Simulation summary

## SiC₂ [P3̄m1, No. 164], (0001)-plane biaxial strain: -0.5%
PBEsol0 results
computed band gap E_g: 1.41 eV

## GeSi2O6 [C222]
PBE results
conduction-band effective mass: 0.54 m_0

## Fe₂Pt₂Ni [I4mm, No. 107], at the lattice parameters of Fe₂Co₂Ni
revTPSS results
computed band gap E_g: 0.00 eV

## PtIn₂ [I4/mcm, No. 140]
PET-OMat-S (machine-learned potential) results
V/N: 21.1 Å³ per atom
experimental value: PtIn2 (Fm-3m): volume = 21.48 Å³/atom (diffraction)

## MgCd4ZnS6 [P3m1]
GLLB-SC results
conduction-band effective mass: 0.21 m_0

## In₃Ga₂P₅ [R3m, No. 160]
GFN1-xTB (tight binding) results
shear modulus (VRH average): 30.50 GPa
Young's modulus E in the Hill approximation: 79.92 GPa
elastic modulus C11: 112.2 GPa
elastic modulus C12: 47.51 GPa
elastic modulus C13: 45.21 GPa
elastic modulus C33: 132.9 GPa

## Ta₃GeO₈ [I4̄2m, No. 121]
MACE-MPA-0 (machine-learned potential) results
enthalpy of formation: -2.51 eV per atom

## hexagonal close-packed Pt
SevenNet-l3i5 (machine-learned potential) results
V/N: 15.8 Å³ per atom
experimental value: Pt (Fm-3m): volume = 15.09 Å³/atom (diffraction)

## RuTa₂NbO₈ [Cmmm, No. 65], at the lattice parameters of RuIr₂NbO₈
PBE results
electronic density of states near the Fermi level (within about 0.4 eV): 0.356 states/eV per atom

## CdInAlO4 [R3m], +1.5% biaxial strain in the (0001) plane
PBEsol results
V/N: 12.5 Å³ per atom

## WMo₃S₈ [Pmm2, No. 25], (001)-plane biaxial strain: +0.8%
PBE+D3(BJ) results
cell length a: 3.175 angstrom
cell length b: 12.18 angstrom
c: 5.444 angstrom
density: 5.742 g/cm3
mean nearest-neighbour distance: 2.399 angstrom
shortest bond length from Mo to its first coordination sphere: 2.397 angstrom

## WSn₂S₃Se₃ [P3m1, No. 156]
r2SCAN+rVV10 results
V/N: 22.8 Å³ per atom

## Mg₇Li [P6̄m2, No. 187]
LAK results
remark: doubtful: it includes the strain energy of another functional's geometry
enthalpy of formation: -0.02 eV per atom

## L12 Fe₃Ga
WC results
V/N: 11.9 Å³ per atom
experimental value: volume = 12.45 Å³/atom (diffraction)

## AlBCO, sheet
HSE06 results
computed band gap E_g: 2.43 eV

## SnSe [P6₃/mmc, No. 194]
rev-vdW-DF2 results
B_0: 46 GPa
experimental value: SnSe (alpha-SnSe, GeS type, orthorhombic Pnma): bulk modulus = 31.1 GPa (synchrotron powder XRD in DAC)